Computed values

[r²SCAN] chalcopyrite cadmium silicon diarsenide: volume = 24 Å³/atom
[LDA+SOC] Ge2SbAlSe5 in P3m1, #156, two-dimensional crystal, 1 layer (remark: doubtful): conduction band minimum below the vacuum level = 5.3 eV
[PW91] ordered Hf0.5Zr0.5C (110) in P4/mmm, #123, 9.3 Å film: electron work function = 4.0 eV
[r²SCAN] CoBr2Cl in Cmcm (remark: doubtful: it includes the strain energy of another functional's geometry): energy of mixing ΔE_mix (reference states: CoCl3 and CoBr3, both in space group P63/mcm) = 0.330 meV per atom
[r2SCAN+rVV10] Y3Ni2PdAl3 in P-6, #174: density of electronic states g(E) within roughly 0.4 eV on either side of the Fermi level = 0.651 states/eV per atom, energy of mixing ΔE_mix (reference states: YNiAl and YPdAl, both in space group P-62m) = -10.80 meV per atom
[PBE] ordered Ta0.5Nb0.5C in R-3m, #166, neutral Ta vacancy (V_Ta), 28-atom cell, from the pure elements (remark: doubtful: it includes the strain energy of another functional's geometry): energy of formation = 3.9 eV
[SCAN] delta-gallium monoselenide in P6_3mc, #186, two-dimensional crystal, 2 layers: computed minimum direct energy gap = 1.904 eV; vs observed: GaSe (P63mc): band gap = 3.0 eV (film, 2 layers, 77 K, scanning tunnelling spectroscopy)
[HSEsol] ordered Sn0.1Si0.9 in Cm, #8, neutral Si vacancy (V_Si) (site 6 of 9), 30-atom cell (remark: doubtful: the moment doesn't fit the electron count, so bands are partly filled on this k-mesh): computed energy gap between occupied and unoccupied states = 0.000 eV, cell spin magnetic moment = 1 μ_B, highest spin moment of any atom = 0.114 μ_B
[PBEsol] HfWO4 (100) in P2_1, #4, 9.8 Å film: nearest-neighbor distance averaged over all atoms = 2.002 angstrom, distance between the top and bottom atomic planes of the slab = 9.039 angstrom, smallest interatomic separation = 1.890 angstrom
[WC] TaWCo4 in P-6m2, Fe substituting for Co (site 3 of 3), 12.5% Fe: density of electronic states g(E) within roughly 0.4 eV on either side of the Fermi level = 1.344 states/eV per atom, DOS spin polarization near EF = 1.60 %, cell spin magnetic moment = 1.79 μ_B, highest spin moment of any atom = 1.336 μ_B
[PBEsol] A15 Nb3Pb, In substituting for Pb (In_Pb), 25% In (remark: doubtful): density of electronic states g(E) within roughly 0.4 eV on either side of the Fermi level = 1.163 states/eV per atom
[PBE] Sn2GeSeTe2 (11-20) in P3m1, #156, 8.7 Å film: conduction band minimum below the vacuum level = 4.0 eV
[PBE] rutile vanadium(IV) oxide: a-axis lattice constant = 4.589 angstrom, cell length c = 2.843 angstrom, mass per unit volume = 4.602 g/cc, nearest-neighbor distance averaged over all atoms = 1.925 angstrom, smallest interatomic separation = 1.925 angstrom; vs observed: a = 4.53, c = 2.869 Å (VO2 (R), rutile, polycrystal), density = 4.65 g/cm³ (tetragonal, theoretical density)
[PBEsol] ScN, (001) film, about 11 Å thick, with Y for the outermost Sc: electron work function = 2.4 eV
[HSE06@PBE] zinc-blende ZnS in F-43m, (110) surface, 5.7 Å film: conduction band minimum below the vacuum level = 3.4 eV; vs observed: electron affinity = 3.8 eV ((110) face, photoemission ionisation energy minus band gap)
[LDA] ordered Mg0.5Cd0.5O in Pm, #6: computed E_gap = 0.6 eV